Compound	Space group	System	experiment	Theory	Remark	Result
monoclinic LaPO4	P21/c	-	volume = 12.79 Å³/atom (diffraction)	PBEsol	-	mean atomic volume 13 Å³ per atom
orthorhombic Ba2GdInTe5	Cmc21	-	-	r²SCAN+D4	-	ΔHf -1.6 eV/atom
fluorite-type BaF2	-	-	bulk modulus = 58.38 GPa (fluorite, single crystal, 298 K, adiabatic, from single-crystal constants, ultrasonic pulse)	B3LYP	-	bulk elastic modulus 55 GPa
monoclinic InSb2Se4Br	C2/m	-	band gap = 1.35 eV (UV-vis diffuse reflectance)	vdW-DF2	-	calculated energy gap 0.9 eV
orthorhombic GdNi	Cmcm	-	formation enthalpy = -60 kJ/mol (298 K, high temperature calorimetry)	LDA	-	ΔHf -0.4 eV/atom
L12 UAl3	-	-	formation enthalpy = -27.3 kcal/mol (298 K)	BEEF-vdW, with its ensemble's spread	-	ΔHf -0.2 eV/atom
orthorhombic BaTi4O9	Pmmn	-	refractive index = 2.41 (orthorhombic, at 589 nm, middle principal value)	HSE06	of the electrons alone, at long wavelengths	index of refraction (n) 2.17; n_max − n_min 0.0518
triclinic FeGe(OH)6	P1	-	-	BLYP	-	ΔHf -1.1 eV/atom
cubic YbTe	Fm-3m	-	a = 6.361 Å (NaCl type, 298 K)	PBEsol	-	a-axis lattice constant 6.159 Å
BaCuB2O5	C2	-	-	HSE06+D3	-	ΔHf -2.4 eV/atom
galenobismutite (PbBi2S4)	-	-	-	PBE+D3	-	ΔHf -0.5 eV/atom
monoclinic CsBa2SnS4Cl	P21/c	r2SCAN+rVV10 optimized structure	CsBa2SnS4Cl (α, monoclinic): band gap = 2.6 eV	HSE06 with spin-orbit coupling	-	calculated energy gap 3.7 eV
chalcopyrite CuGaSe2	I-42d	-	formation enthalpy = -316.6 kJ/mol	optB88-vdW	-	ΔHf -0.5 eV/atom
alpha-Cr2O3	-	-	C33 = 362 GPa (single crystal), C44 = 159 GPa (eskolaite, 298 K)	HSE06+D3	-	elastic stiffness coefficient c33 379 GPa; elastic stiffness coefficient c44 168 GPa; elastic stiffness coefficient c66 115 GPa
B1 YN	-	-	a = 4.894 Å (B1)	r²SCAN+D4	-	a-axis lattice constant 4.883 Å
fluorite CdF2	Fm-3m	-	band gap = 8.0 eV (approximate)	rev-vdW-DF2	-	calculated energy gap 2.9 eV
cubic TlI	-	-	zone-centre TO phonon = 52 cm⁻¹ (CsCl type)	revTPSS	-	zone-center TO phonon frequency 36.1 cm-1
cubic Rb2TeI6	Fm-3m	-	-	HSE06	-	calculated Eg^dir 2.28 eV
brucite (Mg(OH)2)	-	-	formation enthalpy = -924.3 kJ/mol (at 298 K)	r²SCAN0	-	ΔHf -1.9 eV/atom
triclinic La4Cu6MnS10	P-1	-	-	LDA	-	ΔHf -1.2 eV/atom
c-BN	-	-	volume = 5.91 Å³/atom (diffraction)	PBE0	-	mean atomic volume 6 Å³ per atom
1T-CrTe2	-	-	-	SCAN	-	mean atomic volume 26 Å³ per atom
rock-salt YSb	Fm-3m	-	a = 6.165 Å (diffraction)	r2SCAN	-	a-axis lattice constant 6.209 Å
hexagonal Ti3AlC2	P63/mmc	-	-	vdW-DF-cx	-	mean atomic volume 13 Å³ per atom
Ni2HfGa	Fm-3m	-	-	r²SCAN-L	-	total magnetic moment per atom 0.0 Bohr magnetons per atom
tetragonal Cs2Ag2TiS4	P42/mcm	-	volume = 27.35 Å³/atom (153 K, diffraction)	r²SCAN+D3	-	mean atomic volume 27 Å³ per atom
cubic NaBrO3	P213	-	bulk modulus = 29.96 GPa (cubic, single crystal, 298 K, Hill average of single-crystal constants, adiabatic, ultrasonic pulse)	revPBE+D3	-	bulk elastic modulus 28 GPa
spinel MnFe2O4	Fd-3m	-	formation enthalpy = -1.814 eV/atom (spinel, 298 K, galvanic cell EMF)	vdW-DF3-opt2	-	ΔHf -1.5 eV/atom
lanthanum orthoferrite (LaFeO3)	-	-	a = 5.563, b = 7.843, c = 5.552 Å (orthorhombic perovskite, Pnma setting, powder XRD, on the paper's own axes)	vdW-DF3-opt2	-	a-axis lattice constant 5.417 Å; lattice parameter b 7.676 Å; cell parameter along the c axis 5.467 Å
cubic Dy2O3	Ia-3	-	a = 10.665 Å (X-ray powder diffraction)	revTPSS	-	a-axis lattice constant 10.610 Å
orthorhombic Ba3Tb2P4S16	Pbcn	using the r²SCAN-relaxed structure	-	G0W0@HSE06	4f levels left out	calculated energy gap 4.3 eV
half-Heusler LiCdP	F-43m	using the r²SCAN-relaxed structure	band gap = 1.3 eV (half-Heusler)	r²SCANh	-	calculated Eg^dir 1.56 eV